{"formula": "PtSiSe2TeS", "sg": "Cm", "case": "two-dimensional crystal, 1 layer", "xc": "PBE+D3(BJ)", "remark": "doubtful", "conduction band minimum below the vacuum level [eV]": 5.02}
{"formula": "Cd2P3Cl", "sg": "C2/c", "case": "(001) surface, 3.8 Å film", "xc": "PBEsol", "ionization energy [eV]": 5.00}
{"formula": "OsCoSb4", "sg": "P2/m", "xc": "LDA", "formation enthalpy [eV per atom]": -0.14}
{"formula": "InGa3Sb4", "sg": "R3m", "case": "Hg replacing Ga (site 2 of 3), 1 in 12", "xc": "r2SCAN", "theoretical HOMO-LUMO gap [eV]": 0.000}
{"formula": "Ge5SSe2Te2", "sg": "Cm", "xc": "MACE-MPA-0 (machine-learned potential)", "incompressibility [GPa]": 29}
{"formula": "lithium bismuthide", "sg": "P63/mmc", "case": "(0001)-oriented surface, 16.9 Å film", "xc": "HSE06", "conduction band minimum below the vacuum level [eV]": 2.20}
{"formula": "SnPtS4", "sg": "C2/m", "case": "two-dimensional crystal, 2 layers", "xc": "PBE+D3(BJ)", "average nearest-neighbor distance ⟨dNN⟩ [Å]": 2.445, "thickness t measured between outermost atomic centres [Å]": 8.681, "mean interlayer d-spacing [Å]": 5.548}
{"formula": "tungsten telluride", "sg": "Pmn21", "xc": "rVV10", "remark": "doubtful: it includes the strain energy of another functional's geometry", "formation enthalpy [eV per atom]": 0.05, "experimental value": "formation enthalpy -38 kJ/mol (single crystal, 298.15 K, fluorine combustion calorimetry)"}
{"formula": "10H-PbI2", "sg": "P3m1", "case": "sheet, 1 layer", "xc": "r2SCAN+D3(BJ)", "ionization energy [eV]": 6.64}
{"formula": "Zr3O", "sg": "P6322", "case": "N replacing O, 1 in 6", "xc": "PBEsol", "lattice parameter a [Å]": 5.591, "unit cell dimension c [Å]": 5.160, "mean distance between the dopant and its 6 nearest neighbours [Å]": 2.234, "relative variation of the volume per atom [%]": 0.216}
{"formula": "Y3C2Br", "sg": "P-3m1", "case": "(11-20)-oriented surface, 7.2 Å film", "xc": "LDA", "average nearest-neighbor distance ⟨dNN⟩ [Å]": 2.362, "distance between the top and bottom atomic planes of the slab [Å]": 5.666, "minimum interatomic distance [Å]": 2.189}
{"formula": "PdAu", "sg": "R-3m", "case": "(10-10) surface, 4.1 Å film", "xc": "PBEsol", "WF [eV]": 5.43}
{"formula": "NiAl2", "sg": "Immm", "xc": "MACE-MPA-0 (machine-learned potential)", "formation enthalpy [eV per atom]": -0.38}
{"formula": "β-tin(IV) nitride", "sg": "P63/m", "case": "(0001)-oriented surface, 3.5 Å film", "xc": "PBE", "theoretical direct gap Eg,dir [eV]": 1.269, "experimental value": "bulk Sn3N4 (Fd-3m): band gap 1.6 eV (powder, soft X-ray absorption and emission spectroscopy)"}
{"formula": "InGa2Se3", "sg": "Cm", "xc": "PET-OMat-S+D3(BJ) (machine-learned potential)", "remark": "without LO-TO splitting", "top zone-centre optical mode [cm^-1]": 286}
{"formula": "LaScTe", "case": "(100) film, about 9 Å thick (on the ordered crystal's own axes)", "xc": "PBE", "WF [eV]": 3.08}
{"formula": "sodium cuprate(III)", "sg": "C2/m", "xc": "r2SCAN+D3(BJ)-ATM", "V/N [A^3/atom]": 11.2, "experimental value": "volume 11.45 Å³/atom (diffraction)"}
{"formula": "w-boron arsenide", "case": "neutral B vacancy, 36-atom cell, B-rich", "xc": "LDA", "remark": "doubtful: it includes the strain energy of another functional's geometry", "formation enthalpy [eV]": 2.26}
{"formula": "InGaAlAs3", "sg": "Imm2", "case": "(100) surface, 8.2 Å film", "xc": "LDA", "remark": "doubtful: it includes the strain energy of another functional's geometry", "γ_surf [J/m^2]": 0.79}
{"formula": "Hf3Ti2N5", "sg": "C2/m", "xc": "PBE", "density of states within about 0.4 eV of the Fermi energy [states/eV per atom]": 0.390}
{"formula": "CoFe", "sg": "P-6m2", "case": "(11-20)-oriented surface, 6.2 Å film", "xc": "MACE-MPA-0 (machine-learned potential)", "γ_surf [J/m^2]": 2.33}
{"formula": "tungsten disulphide", "sg": "P63/mmc", "case": "two-dimensional crystal, 3 layers", "xc": "PBE+D3(BJ)", "cleavage energy [J/m^2]": 0.58}
{"formula": "Fe3Ni3O8", "sg": "R-3m", "xc": "PBEsol", "remark": "doubtful", "V/N [A^3/atom]": 9.2}
{"formula": "lithium zirconium nitride", "sg": "P-3m1", "xc": "PBE", "lattice parameter a [Å]": 3.287, "unit cell dimension c [Å]": 5.468, "experimental value": "a = 3.285, c = 5.461 Å (powder diffraction)"}